Simulation summary

compound & space group & case & method & remark & theoretical band gap [eV] & experiment \\
\hline
trigonal Ni₃Ti₂ZrSi₃ & P3m1 & - & rSCAN & - & 0.9 & - \\
Ba2ZnF6 & P-3m1 & -0.75% uniaxial strain along [0001] & mBJ & - & 7.6 & - \\
kesterite CZTSe & - & 4.5 GPa & GW (G0W0@r2SCAN) & - & 0.4 & Cu2ZnSnSe4 (I-4) at ambient pressure: band gap 1.05 eV (single crystal, electrolyte electroreflectance) \\
tetragonal GaHgZnKSe₄ & I-4 & - & evGW0@PBEsol & - & 1.1 & - \\
monoclinic Ga₃TeSe₂ & Cm & (001) in-plane biaxial strain of +0.5% & HSE06+D3(BJ) & - & 1.3 & - \\
LaLuTa2O8 & C2 & - & HSE06 & - & 5.7 & - \\
NbMoCN & R3m & at 5 GPa & rMS-RPBEl & - & 0.0 & - \\
cubic SnMoW₆ & Pm-3 & in the Nb₆MoSn lattice & HSE06 & - & 0.0 & - \\
ZrTiGe2O8 & Immm & - & HSE06 & - & 3.2 & - \\
orthorhombic Cd₃BeTe₄ & Amm2 & - & LC-ωPBE & - & 6.6 & - \\
tetragonal SnBaLiNaO₄ & I-4 & - & HSE06 & - & 4.3 & - \\
tetragonal AlInZr₂ & P4/mmm & +1% equibiaxial strain in (100), other strain components zero & SCAN & - & 0.0 & - \\
orthorhombic Al₃Zn₂Mg & Cmmm & in the MgZn₂Ga₃ lattice & HSE06 & - & 0.0 & - \\
Zn5S3Se2 & R3m & - & GW (G0W0@PBEsol) & - & 2.5 & - \\
Y2PdZnAl4 & Amm2 & - & PBEsol+DMFT & - & 0.0 & - \\
tetragonal zirconium germanate & I4₁/amd & (001) in-plane biaxial strain of -1% & LDA & - & 4.3 & - \\
cubic Ni₂ZrMg & Fm-3m & +2.25% shear deformation between [001] and [110] & r2SCAN & - & 0.0 & - \\
tetragonal Pt₂Hf₂Ca & I4/mmm & - & HSE06 & - & 0.0 & - \\
monoclinic ScYGe₂O₇ & C2 & - & HSE06 & - & 6.0 & - \\
Nb3W5 & Pmm2 & - & PBEsol & - & 0.0 & - \\
monoclinic CdCsAs & C2/m & - & ωB97X & - & 4.8 & - \\
AlN & Fm-3m & -3% biaxial strain in the (110) plane, other dimensions held & LDA & - & 4.2 & unstrained AlN (wurtzite, P63mc): band gap 6.2 eV (298 K) \\
AuInTe2 & I-42d & - & AM05 & - & 0.0 & - \\
orthorhombic NbTaAl₂Se₈ & Immm & - & HSE06 & - & 0.0 & - \\
Cd2SeTe & Pmn21 & - & MN12-SX & - & 1.2 & - \\
cubic RbLiTe & F-43m & - & RS-DDH & - & 3.5 & - \\
monoclinic ScYRb₂S₄ & P2/m & - & optB88-vdW & - & 1.9 & - \\
rhombohedral SiCl₃ & R-3 & 6 GPa & rVV10 & - & 4.5 & - \\
GaAl3AsBi3 & P3m1 & on the lattice of GaAl3AsSb3 & HISS+SOC & doubtful & 0.4 & - \\
molybdenum & - & (110) in-plane biaxial strain of -1.6% & vdW-DF-cx & - & 0.0 & unstrained Mo (Im-3m): band gap 0 eV (a metal, no gap) \\
orthorhombic Mo₃W₂ & Fmmm & - & HSE06 & - & 0.0 & - \\
monoclinic BiAgO₂ & P2₁/m & - & RS-DDH & - & 2.6 & - \\